[AM05] K6CSe (space group R-3m): cell volume per atom = 41.6 Å3/atom
[PET-OMAD-S (machine-learned potential)] HfWO5 (space group No. 107) (remark: without LO-TO splitting): highest optical phonon frequency at Γ = 1019 cm⁻¹
[GGA-PBE] PtSi (space group No. 186): cell volume per atom = 19.5 Å3/atom; vs experiment: PtSi (Pnma): volume 14.79 Å³/atom (diffraction)
[GGA-PBEsol] Cd2HgTe3 (space group P3m1): unit-cell parameter a = 4.600 Å, cell parameter along the c axis = 11.25 Å, ρ = 6.509 g/cm³, mean NN distance = 2.814 Å